Task: estimate the PET-MAD-S 1.6 (machine-learned potential) result for In₆GaP₂As₅ [R3m].
Answer: cell volume per atom 26.9 Å³ per atom

Task: estimate the r²SCAN+rVV10 result for B20 CoGe [P2₁3] (at 6 gigapascals).
Answer: cell volume per atom 11.6 Å³ per atom

When unstrained Sr2CuTeO6 (I4/m) is measured, the volume is 12.49 Å³/atom (diffraction).
Q: What does r²SCAN give for Sr₂CuTeO₆ [I4/m] (+2.4% (001) biaxial strain)?
A: The cell volume per atom is 12.8 Å³ per atom.

Q: What does GGA-PBE give for Zn₃B₂Ge₃C₂ [P6̄m2]?
A: The cell volume per atom is 13.3 Å³ per atom.

Q: What does PBEsol+D3(BJ) give for AlB2N3 [P-6m2]?
A: The cell volume per atom is 10.1 Å³ per atom.

Task: estimate the SevenNet-0 (machine-learned potential) result for BaSrNbTiO6 [P4mm] (-1.2% biaxial strain in the (001) plane).
Answer: cell volume per atom 13.2 Å³ per atom

Task: estimate the r²SCAN result for CuPt-ordered GaAs₀.₅Sb₀.₅ (+3% [0001] uniaxial strain).
Answer: cell volume per atom 26.3 Å³ per atom

Measurements on MgNb2O6 (Pbcn) find a volume of 11.31 Å³/atom (diffraction).
Task: estimate the MACE-MPA-0 (machine-learned potential) result for MgNb2O6 [P42/mnm].
Answer: cell volume per atom 11.9 Å³ per atom

Q: What does MACE-MPA-0 (machine-learned potential) give for Na₂Pt [P6₃/mmc]?
A: The cell volume per atom is 21.5 Å³ per atom.

Task: estimate the PET-OMat-S (machine-learned potential) result for Ti₃Hf₂C₂N₃ [I4/mmm].
Answer: cell volume per atom 10.9 Å³ per atom

Q: What does GGA-PBE give for Ba2ScTaS6 [R-3]?
A: The cell volume per atom is 24.3 Å³ per atom.

In experiments on La2CuO4 (Cmce), the volume is 13.63 Å³/atom (diffraction).
Task: estimate the GGA-PBE result for T-La2CuO4 [I4/mmm].
Answer: cell volume per atom 13.7 Å³ per atom

Q: What does MACE-MPA-0 (machine-learned potential) give for Sr₂SbNbO₆ [Pmm2] (remark: doubtful: it relaxed to a cell whose proportions differ from the given one's by over 8%)?
A: The cell volume per atom is 16.6 Å³ per atom.

In the lab, unstrained GaP (F-43m) shows a volume of 20.24 Å³/atom (diffraction).
Q: What does GGA-PBE give for zinc-blende GaP (-1.2% (001) biaxial strain)?
A: The cell volume per atom is 20.5 Å³ per atom.

Task: estimate the GGA-PBEsol result for TiGeSi₂O₈ [Immm] (+1% (100) biaxial strain).
Answer: cell volume per atom 9.0 Å³ per atom

Task: estimate the GGA-PBE result for KNaGeAs2 [Ima2] (-0.5% biaxial strain in the (001) plane).
Answer: cell volume per atom 29.1 Å³ per atom

Experiment gives unstrained MgO (Fm-3m) a volume of 9.44 Å³/atom (diffraction).
Task: estimate the rigid-ion Morse (force field) result for B1 MgO (+2.4% (001) biaxial strain).
Answer: cell volume per atom 9.8 Å³ per atom

Task: estimate the SevenNet-l3i5+D3(BJ) (machine-learned potential) result for Pb₂ZrTiO₆ [Pmm2] (-1.6% (001) biaxial strain).
Answer: cell volume per atom 14.0 Å³ per atom

Task: estimate the PET-OMat-S+D3(BJ) (machine-learned potential) result for AlB5N6 [P3m1] (-1% uniaxial strain along [1-100]).
Answer: cell volume per atom 6.6 Å³ per atom

Q: What does r²SCAN give for Ga6AlP2As5 [R3m]?
A: The cell volume per atom is 22.0 Å³ per atom.

Task: estimate the MACE-MPA-0 (machine-learned potential) result for B2NP [R3m].
Answer: cell volume per atom 9.0 Å³ per atom

Q: What does MACE-MPA-0+D3(BJ) (machine-learned potential) give for Ga₆P₃As₂Sb [Cm]?
A: The cell volume per atom is 22.4 Å³ per atom.

Task: estimate the GGA-PBEsol result for Cd₂MgS₂Se [Imm2].
Answer: cell volume per atom 25.1 Å³ per atom

As measured, LiGaO2 (Pna21) has a volume of 10.75 Å³/atom (diffraction).
Q: What does GGA-PBEsol give for α-LiGaO₂?
A: The cell volume per atom is 8.9 Å³ per atom.

Q: What does DFT-LDA give for Cd2SSe [R-3m]?
A: The cell volume per atom is 20.7 Å³ per atom.

Q: What does GGA-PBE give for Hg2SSe [P-4m2] (-0.5% uniaxial strain along [001])?
A: The cell volume per atom is 29.4 Å³ per atom.

When AuAl2 (Fm-3m) is measured, the volume is 18.00 Å³/atom (diffraction).
Q: What does optB88-vdW give for purple gold (AuAl₂)?
A: The cell volume per atom is 18.5 Å³ per atom.

As measured, unstrained Mo5B2Si (I4/mcm) has a volume of 12.46 Å³/atom (diffraction).
Q: What does MACE-MPA-0 (machine-learned potential) give for Mo₅B₂Si [I4/mcm] (+2.4% (001) biaxial strain)?
A: The cell volume per atom is 12.9 Å³ per atom.

Task: estimate the PET-OMAD-S (machine-learned potential) result for ordered W₀.₅Mo₀.₅Se₃ [P4mm].
Answer: cell volume per atom 32.1 Å³ per atom

Task: estimate the PBE+D3(BJ) result for ReWSe₄ [P6̄m2].
Answer: cell volume per atom 19.6 Å³ per atom

Task: estimate the r²SCAN+rVV10 result for Sn₃PtSe₈ [P3̄m1] (-1.6% (0001) biaxial strain).
Answer: cell volume per atom 24.7 Å³ per atom

In the lab, ZnSiO3 (C2/c) shows a volume of 11.05 Å³/atom (diffraction).
Q: What does rigid-ion Morse (force field) give for ZnSiO₃ [Cm]?
A: The cell volume per atom is 10.0 Å³ per atom.